Formula & Symmetry & Case & Functional & Remark & Result & observed \\
\hline
Sr2TiZrO6 & Fm-3m & - & MACE-MPA-0 (machine-learned potential) & - & V/N 13.5 A^3/atom & - \\
PtCuAl & F-43m & - & DFT (PBEsol) & - & ρ$_{calc}$ 10.33 g/cm³; mean nearest-neighbor separation 2.461 angstrom; lattice constant a 5.684 angstrom; mean bond length between the Pt site and its 4 nearest neighbours 2.461 angstrom & - \\
RuWO5 & I4mm & at 6 GPa & DFT (PBEsol) & - & N(E) within ~0.2 eV of E$_{F}$ 0.587 states/eV per atom; spin polarization ratio near the Fermi energy -11.07 %; max. atomic spin moment m$_{s}$ 0.288 μB & - \\
Ta$_{3}$NbC$_{4}$ & Cmmm & - & PET-OMat-S (machine-learned potential) & - & G$_{VRH}$ 174.2 GPa; VRH-averaged elastic modulus E 440.2 GPa; Poisson's ratio ν$_{H}$ in the Hill approximation 0.263; polycrystalline longitudinal sound velocity 6.563 km s⁻¹; aggregate shear-wave velocity V$_{S}$ 3.721 km s⁻¹; Debye temperature Θ$_{D}$ from the average sound velocity 549.3 K & - \\
LaCoO2Te & Pmm2 & - & CHGNet 0.3.0 (machine-learned potential) & doubtful: it relaxed to a cell whose proportions differ from the given one's by over 8%; without LO-TO splitting & top zone-centre optical mode 375 cm^-1 & - \\
PbSi$_{3}$CGe$_{3}$ & R3m & at 6 GPa & GFN1-xTB (tight binding) & - & N(E) within ~0.2 eV of E$_{F}$ 0.230 states/eV per atom & - \\
TiO$_{2}$ & Fd-3m & at 4.5 GPa & DFT (PBE) & - & softest optical mode frequency at q = 0 (negative if unstable) -121.3 cm^-1; average electronic part of the relative permittivity 3.185; n$_{avg}$ (long-wavelength limit, mean over directions) 1.784; birefringence (n$_{e}$ − n$_{o}$) 0.000 & TiO2 (anatase, I41/amd) at ambient pressure: refractive index = 2.55 (powder); TiO2 (rutile, P42/mnm) at ambient pressure: electronic permittivity = 7.37 (weighted mean over directions), size of the birefringence = 0.279 (single crystal, at 650 nm) \\
Ti$_{3}$Mo$_{3}$Co$_{7}$ & R3m & -0.75% biaxial strain in the (11-20) plane & DFT-LDA & - & N(E) within ~0.4 eV of E$_{F}$ 1.364 states/eV per atom & - \\
SnGe$_{5}$N$_{8}$ & F-43m & - & PET-MAD-S 1.6 (machine-learned potential) & - & softest optical mode frequency at q = 0 (negative if unstable) 152.9 cm^-1 & - \\
rock-salt LaAs & Fm-3m & -1.2% biaxial strain in the (001) plane & PBE+D3(BJ) & - & strain energy 5.067 meV atom⁻¹; mean in-plane stress σ$_{∥}$ (positive = tensile) -2.429 GPa & - \\
HfZrMo4N6 & P3m1 & +1.6% biaxial strain in the (0001) plane & DFT (PBE) & - & perpendicular strain ε$_{⊥}$ along the (0001) normal -0.890 % & - \\
VFe$_{6}$Co$_{5}$ & Cmmm & +4.5% shear strain between [100] and [010] & DFT (PBE) & doubtful & magnetic moment per atom 1.91 μB per atom & - \\
Sn$_{2}$HfGeSi$_{2}$N$_{8}$ & Cm & +1.6% uniaxial strain along [001] & SevenNet-0+D3(BJ) (machine-learned potential) & - & V/N 11.1 A^3/atom & - \\
TiNb$_{2}$N$_{3}$ & P-3m1 & - & PET-OMat-S (machine-learned potential) & - & G$_{VRH}$ 102.5 GPa; VRH-averaged elastic modulus E 272.9 GPa; stiffness matrix element C11 402.6 GPa; stiffness matrix element C12 164.8 GPa; stiffness matrix element C13 235.1 GPa; stiffness matrix element C33 352.7 GPa & - \\
BaSrTi$_{2}$O$_{6}$ & P4/mmm & +1.5% biaxial strain in the (001) plane & DFT (PBEsol) & doubtful & hole conductivity effective mass (directional harmonic mean) 1.143 m₀ & - \\
TiTaC$_{2}$ & R-3m & on the lattice of TiVC2 & DFT (PBEsol) & - & mean nearest-neighbor separation 2.093 angstrom; mean bond length between the Ta site and its 6 nearest neighbours 2.129 angstrom & - \\
Al$_{8}$Se$_{7}$S & P3m1 & - & PET-MAD-S 1.6+D3(BJ) (machine-learned potential) & - & V/N 24.5 A^3/atom & - \\
KBiRu$_{2}$O$_{6}$ & Imm2 & - & rSCAN & - & N(E) within ~0.2 eV of E$_{F}$ 0.291 states/eV per atom; spin polarization ratio near the Fermi energy -98.68 %; max. atomic spin moment m$_{s}$ 1.412 μB & - \\
Al5P2As3 & Imm2 & - & GFN1-xTB (tight binding) & - & bulk modulus B 68 GPa & - \\
cubic SrZrO3 & Pm-3m & at 5 GPa & DFT (PBEsol) & doubtful & hole conductivity effective mass (directional harmonic mean) 1.191 m₀ & - \\
OsSe2 & Pa-3 & -2.4% biaxial strain in the (001) plane & DFT (PBEsol) & doubtful & strain energy 28.93 meV atom⁻¹ & - \\
CuNi$_{2}$O$_{3}$ & I4/mmm & - & DFT (PBE) & - & magnetic moment per atom 0.55 μB per atom & - \\
MoW$_{2}$O$_{9}$ & Cmmm & -1.5% uniaxial strain along [001] & DFT (PBEsol) & - & strain energy 6.347 meV atom⁻¹; uniaxial stress σ (positive in tension) -9.229 GPa & - \\
ScAgSe$_{2}$ & R3m & - & DFT-LDA & - & hole conductivity effective mass (directional harmonic mean) 0.288 m₀ & - \\
Mg4S2SeTe & P3m1 & -4.5% biaxial strain in the (0001) plane, other dimensions held & DFT (PBE) & - & mean nearest-neighbor separation 2.462 angstrom; shortest center-to-vertex distance in the Te coordination polyhedron 2.657 angstrom; longest Te–neighbour distance in the first coordination sphere 2.727 angstrom & - \\
RuNiSnSi & Pmn2$_{1}$ & +1.6% biaxial strain in the (100) plane & DFT (PBE) & - & longest Ru–neighbour distance in the first coordination sphere 2.413 angstrom; perpendicular strain ε$_{⊥}$ along the (100) normal -2.057 % & - \\
Sc$_{2}$Ni$_{2}$SnSe & R3m & - & DFT (PBEsol) & - & V/N 17.5 A^3/atom & - \\
TaNbP$_{2}$ & Imm2 & - & DFT (PBE) & - & formation energy -1.01 eV per atom & - \\
ZrNb$_{2}$RuSi$_{4}$ & Pm & - & PET-OMAD-S (machine-learned potential) & - & softest optical mode frequency at q = 0 (negative if unstable) 127.1 cm^-1 & - \\
Sc2GaAlO6 & R3 & - & SevenNet-0 (machine-learned potential) & - & formation energy -2.98 eV per atom & - \\
SnMgO$_{2}$ & P4/nmm & - & rev-vdW-DF2 & - & formation energy -1.96 eV per atom & - \\
6H-perovskite Ba$_{3}$Ir$_{2}$CoO$_{9}$ & - & - & PBE+U & - & lattice constant a 5.788 angstrom; c 14.25 angstrom & a = 5.764, c = 14.295 Å (6-layer polytype, 295 K, synchrotron powder XRD) \\